| Formula | Symmetry | measured | Theory | Remark | Magnetic moment [μB per atom] |
|---|---|---|---|---|---|
| PdGdAs | P6$_3$mc, No. 186 | - | r2SCAN | the magnetic order is undecided | 2.34 |
| TiCrCl$_3$F$_3$ | C2/c, No. 15 | - | r2SCAN+U | - | 0.50 |
| Al$_3$PtNi$_2$Zr$_3$ | P$\bar{6}$2m, No. 189 | - | r2SCAN | - | 0.00 |
| Cu$_2$IO$_6$ | C2/c, No. 15 | - | r2SCAN+rVV10 | - | 0.00 |
| SnHgSr$_2$ | Fm$\bar{3}$m, No. 225 | - | r2SCAN | - | 0.00 |
| InGd | P4/mmm, No. 123 | - | r2SCAN | - | 0.00 |
| Be2(SO4)F2 | C2 | - | PBE | - | 0.00 |
| YZrPt2 | Pmn21 | - | r2SCAN | - | 0.00 |
| Au$_2$KRbTe$_2$ | Pmma, No. 51 | - | r2SCAN+rVV10 | - | 0.00 |
| N$_2$H$_8$Br$_4$ | P$\bar{4}$2m, No. 111 | - | r2SCAN+rVV10 | - | 0.00 |
| IrGdGe$_2$ | Immm, No. 71 | - | r2SCAN | - | 0.00 |
| ullmannite-type IrBiTe | - | - | PBE | - | 0.00 |
| FeNi$_3$Li$_3$O$_8$ | C2/m, No. 12 | - | r2SCAN+U | - | 0.20 |
| MnTcO3 | R-3 | - | r2SCAN+U | - | 0.40 |
| TlMnCl3 | Imma | - | r2SCAN+U+rVV10 | - | 0.00 |
| SRO | Imma, No. 74 | SrRuO3 (orthorhombic distorted perovskite (GdFeO3 type), Pnma): saturation moment per atom 0.28 μB (high-field magnetization) | r2SCAN | - | 0.40 |
| Pd$_2$RhCoFe$_4$ | I4/mmm, No. 139 | - | r2SCAN | - | 2.03 |
| TiCa$_2$BaO$_5$ | I4/mcm, No. 140 | - | r2SCAN+U | - | 0.00 |
| samarium orthoferrite | R3c, No. 161 | SmFeO3 (orthoferrite, Pnma): saturation moment per atom 0.0082 μB (in a saturating field, weak ferromagnetic moment of canted antiferromagnet) | HSE06 | 4f moments left out | 0.00 |
| NiFeP | P$\bar{6}$2m, No. 189 | - | PBE | - | 0.36 |
| SrNi$_2$(PO$_4$)$_2$·2H$_2$O | C2/m, No. 12 | - | r2SCAN+U+rVV10 | - | 0.00 |
| MoP2 | Cmc21 | - | PBE | - | 0.00 |
| Cu3AuBe2 | C2221 | - | r2SCAN | - | 0.00 |
| germanium monotelluride | P6$_3$/mmc, No. 194 | - | r2SCAN+D4 | - | 0.00 |
| Rb3Mo2I9 | R3m | - | r2SCAN+rVV10 | - | 0.00 |
| N$_3$S$_5$HO$_4$ | P1, No. 1 | - | r2SCAN+D4 | - | 0.00 |
| OsLiO$_2$F$_2$ | Pnc2, No. 30 | - | r2SCAN | - | 0.00 |
| YCsO$_2$ | P6$_3$/mmc, No. 194 | - | r2SCANh | - | 0.00 |
| Ir$_2$La$_7$P$_6$ | P$\bar{3}$m1, No. 164 | - | PBEsol | - | 0.00 |
| lithium gallium oxide | P4$_1$2$_1$2, No. 92 | - | r2SCAN | - | 0.00 |
| PbTl$_2$OF$_2$ | P4/nmm, No. 129 | - | r2SCAN+rVV10 | - | 0.00 |
| TbZr3NbGa3 | C2/m | - | PBE | 4f moments left out | 0.00 |